In experiments on PrB6 (Pm-3m), the volume is 10.00 Å³/atom (diffraction). We ran BLYP on praseodymium hexaboride (space group Pm-3m) and found that its volume is 10.4 Å³ per atom.
When YPO4 (I41/amd) is measured, the volume is 11.87 Å³/atom (diffraction). We ran rev-vdW-DF2 on tetragonal yttrium orthophosphate and found that its volume is 12.0 Å³ per atom.
Measurements on LaB4 (P4/mbm) find a volume of 11.21 Å³/atom (diffraction). We ran PBE0 on lanthanum tetraboride (space group P4/mbm) and found that its volume is 11.1 Å³ per atom.
In experiments on SrMoO4 (I41/a), the volume is 14.71 Å³/atom (diffraction). When scheelite-type strontium molybdate is calculated with PET-OMATPES (a learned potential that was trained on r2SCAN), at its own relaxed structure and not DFT's, the volume is 14.6 Å³ per atom.
In experiments on Te (P3121), the volume is 33.94 Å³/atom (diffraction). When tellurium-I is calculated with PBEsol, the volume is 32.0 Å³ per atom.
When AlN (P63mc) is measured, the volume is 10.43 Å³/atom (diffraction). We ran r2SCAN, at 300 K with vibrations on wurtzite AlN (space group P63mc) and found that its volume is 10.5 Å³ per atom.
When UO2 (Fm-3m) is measured, the volume is 13.63 Å³/atom (diffraction). We ran vdW-DF2 on UO2 (space group Fm-3m) and found that its volume is 14.5 Å³ per atom.
Experiment gives TmAu3 (Pmmn) a volume of 18.83 Å³/atom (diffraction). We ran SCAN on TmAu3 (space group Pmmn) and found that its volume is 18.7 Å³ per atom.